Experimentally, GeTe (Fm-3m) has a volume of 26.81 Å³/atom (diffraction). When cubic germanium telluride is calculated with PW91, the volume is 27 Å³/atom.
Experimentally, unstrained Al2Ba3Si2 (Immm) has a volume of 29.86 Å³/atom (diffraction). When orthorhombic Al2Ba3Si2 (Immm, orthorhombic) (ε_biax = -0.5% in the (001) plane) is calculated with r2SCAN, the volume is 31 Å³/atom.
Experimentally, K (Im-3m) has a volume of 72.23 Å³/atom (78 K, diffraction). When body-centered cubic potassium is calculated with PET-MAD-S 1.6 (machine-learned potential), the volume is 75 Å³/atom.
We ran SevenNet-l3i5 (machine-learned potential) on orthorhombic AuSbSn8 (C222, orthorhombic) (ε_biax = +0.75% in the (010) plane) and found that its volume is 28 Å³/atom.
We ran PBE on orthorhombic F3LiZn (Cmcm, orthorhombic) (under an applied pressure of 8 GPa) and found that its volume is 10 Å³/atom.
We ran r2SCAN on AuGaSeTe (I212121) and found that its volume is 27 Å³/atom.
When La2Sc2Si3 (P-6m2) is calculated with PBEsol, the volume is 28 Å³/atom.
We ran PET-OMAD-S (machine-learned potential) on monoclinic ordered PbSnS1.2Te0.8 (Cm, monoclinic) (ε_biax = -2.4% in the (100) plane) and found that its volume is 27 Å³/atom.
As measured, LuTaO4 (P2/c) has a volume of 11.92 Å³/atom (diffraction). We ran r2SCAN on LuTaO4 (Immm) and found that its volume is 13 Å³/atom.
In the lab, InN (P63mc) shows a volume of 15.39 Å³/atom (diffraction). When wurtzite InN (P63mc) is calculated with PBE, the volume is 16 Å³/atom.
We ran PBEsol on cubic O6PbSrTi2 (Fm-3m, cubic) and found that its volume is 12 Å³/atom.
When ZrO2 (P42/nmc) at ambient pressure is measured, the volume is 11.16 Å³/atom (diffraction). We ran rigid-ion Morse (force field) on t-zirconia (under an applied pressure of 6 GPa) (remark: doubtful: this method may have relaxed the cell to another structure than the given one) and found that its volume is 11 Å³/atom.
When tetragonal GaSi (I-4m2, tetragonal) is calculated with PBEsol, the volume is 17 Å³/atom.
We ran PBEsol on NiPd2In (F-43m) (at 4 GPa) and found that its volume is 14 Å³/atom.
When rhombohedral InO3Sc (R32, rhombohedral) (ε_biax = +3% in the (0001) plane) is calculated with SevenNet-0 (machine-learned potential), the volume is 13 Å³/atom.
When MoReS4 (Cm) is calculated with LDA, the volume is 17 Å³/atom.